Calculated properties

Task: estimate the r2SCAN result for Ru₂B [No. 194].
Answer: formation energy -0.18 eV per atom

Task: estimate the HSE06 configuration-coordinate curves (equal parabolas), with PBE+U band edges corrected to HSE06 result for the Hg dopant in Al₁₁Ga₂₁In₄N₃₆.
Answer: barrier to hole capture 0.393 eV

Q: What does PBE give for CsKSi₂H₆ [No. 166]?
A: The formation energy is -0.13 eV per atom.

Q: What does r2SCAN give for the CaZnSi(0001) surface [No. 187]?
A: The surface energy is 1.05 J/m².

Task: estimate the r2SCAN result for ThZnPN [R-3m].
Answer: magnetic moment 0.00 μB per atom

Q: What does r2SCAN give for Si: silicon with 2 C and 1 O added, and 1 Si removed, structure e55f40?
A: The energy from the start is -0.62 eV.

Q: What does rev-vdW-DF2 give for SnGeS₂ [No. 36]?
A: The formation energy is -0.41 eV per atom.

Task: estimate the r2SCAN result for the CaLaNi₄(111) surface [No. 216] (alternative termination, non-spin-polarized).
Answer: surface energy 1.19 J/m²

Experiment gives LaCoO3 (R-3c) a band gap of 0.6 eV (rhombohedral distorted perovskite).
Task: estimate the r2SCAN+U result for rhombohedral LaCoO₃.
Answer: calculated band gap 1.65 eV

Q: What does HSE06 give for LiAlS₂ [No. 156]?
A: The calculated least direct gap is 2.58 eV.

Task: estimate the VASP (PBE+U) result for the Mg–O pair in AlN.
Answer: level above the valence edge 0.1350 eV, log10 of the hole capture coefficient -8.14 cm³/s and luminescence energy 4.90 eV

Q: What does VASP (PBEsol) give for Si with 10% Ge, doped with 10^19.55 cm⁻³ B, grown at 650 °C?
A: The log10 of the holes per cm³ is 19.55, the acceptor level is 0.0244 eV, the log10 of the solubility per cm³ is 18.91 and the supersaturation is 0.141 eV.

Q: What does VASP (PBE) give for the Zn dopant in Al₁₀Ga₂₆N₃₆?
A: The level above the valence edge is 0.3767 eV, the barrier to hole capture is 0.202 eV, the log10 of the hole capture coefficient is -6.60 cm³/s and the DLTS peak temperature is 185 K.

In experiments on SiO2 (P42/mnm), the density is 4.28 g/cm³ (stishovite, 298 K, crystallographic) and the cohesive energy is 1809.7 kJ/mol, or 6.252 eV per atom (stishovite, 298 K, enthalpy of atomisation from thermochemical data).
Q: What does r2SCAN give for stishovite (SiO₂)?
A: The density is 4.27 g/cm³, the energy above competing phases is 143 meV/atom and the cohesive energy is 6.33 eV/atom.

Task: estimate the r2SCAN result for La3CuAl5 [P-62m].
Answer: magnetic moment 0.00 μB per atom

Q: What does RPBE give for the ErRuSi(001) surface [No. 129]?
A: The adsorption energy of whole N2 in RPBE is -0.33 eV.

Q: What does r2SCAN give for YOsSi [No. 189]?
A: The volume is 17.5 Å³ per atom.

Task: estimate the r2SCAN result for NdRhCuGe₂ [No. 67].
Answer: formation energy -0.76 eV per atom

Task: estimate the r2SCAN result for the Hf₂Ni(211) surface [No. 140] (non-spin-polarized).
Answer: surface energy 2.02 J/m²

Q: What does r2SCAN give for Gd₂Co₂I [No. 187]?
A: The volume is 23.9 Å³ per atom.

Task: estimate the DFT code (PBEsol) result for MgO: MgO with 3 N added, in charge state +1, structure f7b728.
Answer: energy from the start 3.20 eV

Q: What does r2SCAN give for the CaMgSi(102) surface [No. 62]?
A: The work function is 3.00 eV.

Q: What does r2SCAN give for the A15 Mo₃Ge(211) surface?
A: The work function is 4.24 eV.

Q: What does HSE06 give for CsNaTiO3 [Cmcm]?
A: The calculated least direct gap is 5.22 eV.